DFT results

crystal, space group, case, theory, remark, result, measured
SnGeO4, Cmmm, "(100) surface, 6.5 Å film", HSE06@PBE, -, electron affinity 6.85 eV, -
yttrium nickel borocarbide, "I4/mmm, no. 139", "(100) facet, 5.3 Å film", GGA-PBEsol, -, ⟨d_NN⟩ 1.819 Å; slab thickness between the outermost nuclei 3.713 Å; shortest interatomic distance d_min 1.451 Å, -
lutetium nickel borocarbide, "I4/mmm, no. 139", "Cu_Ni center, 25% Cu", GGA-PBEsol, -, cell parameter a 3.432 Å; unit-cell edge length c 10.63 Å; average bond length at the dopant site (4 nearest neighbors) 2.133 Å; relative variation of the volume per atom 1.562 %, -
orthorhombic CsAgCl2, -, -, PET-OMat-S (machine-learned potential), -, E_f -1.37 eV/atom, -
bcc chromium metal, -, "(001) facet, 7.0 Å film", rev-vdW-DF2, doubtful, electron work function 4.37 eV, Cr (Im-3m): work function 4.5 eV (approximate)
HfMoCN, P3m1, "(11-20) surface, 5.9 Å film", GGA-PBEsol, -, specific surface energy 2.89 J/m2, -
Sr4CuCoN4, "C2/m, no. 12", -, MACE-MPA-0 (machine-learned potential), -, G_H 29.39 GPa; isotropic Young's modulus in the Voigt–Reuss–Hill (VRH) scheme 76.17 GPa; VRH Poisson's ratio 0.296; longitudinal sound velocity v_l (polycrystalline) 4.583 km/s; shear sound speed (polycrystalline) 2.468 km/s; Θ_D (elastic) 311.8 K, -
Sc2Hf2Cu3Ag, "I4mm, no. 107", -, PET-OMat-S (machine-learned potential), -, compression modulus 95 GPa, -
sanmartinite (zinc tungstate), -, -, PET-OMat-S (machine-learned potential), -, average volume per atom 11.6 Å³ per atom, "volume 11.07 Å³/atom (293 K, diffraction)"
CdHgZnS3, "P3m1, no. 156", "(11-20) facet, 6.1 Å film", GGA-PBE, -, specific surface energy 0.28 J/m2, -
Mg2SnSiN4, "I-4, no. 82", "(100) facet, 4.7 Å film", SevenNet-0 (machine-learned potential), -, specific surface energy 1.51 J/m2, -
zirconium monogermanide, "Fm-3m, no. 225", "(001) facet, 10.8 Å film", PET-OMat-S (machine-learned potential), -, specific surface energy 0.89 J/m2, -
Cr2Ru2N, "P4/mmm, no. 123", -, r2SCAN+rVV10, doubtful, "near-Fermi-level density of states (DOS, window half-width ≈ 0.4 eV) 1.070 states/eV per atom", -
SnSi3C4, "Amm2, no. 38", "B_C center (next to 2 Si and 2 Sn), 1 in 16", GGA-PBEsol, -, cell parameter a 3.179 Å; cell parameter along the b axis 6.470 Å; unit-cell edge length c 9.151 Å; average bond length at the dopant site (4 nearest neighbors) 2.014 Å; relative variation of the volume per atom 1.044 %, -
SnSi2, "I4/mmm, no. 139", -, GGA-PBEsol, -, "near-Fermi-level density of states (DOS, window half-width ≈ 0.2 eV) 0.456 states/eV per atom; mean carrier speed at the Fermi energy 12.46 10⁵ m/s", -
SnCSi6, "R3m, no. 160", "(11-20) facet, 11.2 Å film", r2SCAN+rVV10, doubtful: it includes the strain energy of another functional's geometry, specific surface energy 1.20 J/m2, -
HfZr2NbTi4Si8, "Pmm2, no. 25", -, PET-OMat-S (machine-learned potential), -, average volume per atom 16.2 Å³ per atom, -
Ti2SiGe3, C2, "(100) surface, 4.3 Å film", GGA-PBE, -, electron work function 4.30 eV, -
Sn3Hf3S6TeSe5, P31m, -, GGA-PBE, doubtful: it includes the strain energy of another functional's geometry, E_f -0.85 eV/atom, -
tantalum monocarbide, "P63/mmc, no. 194", -, GGA-PBE, -, average volume per atom 13.2 Å³ per atom, TaC (Fm-3m): volume 11.04 Å³/atom (diffraction)
SnSb2Te4, "R-3m, no. 166", -, r2SCAN+rVV10, doubtful: it includes the strain energy of another functional's geometry, E_f -0.18 eV/atom, "formation enthalpy -143.6 kJ/mol, or -0.2126 eV/atom (298 K, EMF measurements)"
TaS2, -, "neutral S-on-Ta antisite in a sheet, 36-atom cell", GGA-PBEsol, -, distance between the outermost atomic planes 3.362 Å; mean radial shift ⟨Δr⟩ of the defect's first neighbours (negative if inward) 0.104 Å; largest displacement of a host atom 0.239 Å, -
GeSi3, "R3m, no. 160", -, r²SCAN, doubtful: it includes the strain energy of another functional's geometry, E_f 0.01 eV/atom, -
ZrV2CN2, P3m1, "(11-20) surface, 6.1 Å film", PW91, doubtful: it includes the strain energy of another functional's geometry, specific surface energy 2.21 J/m2, -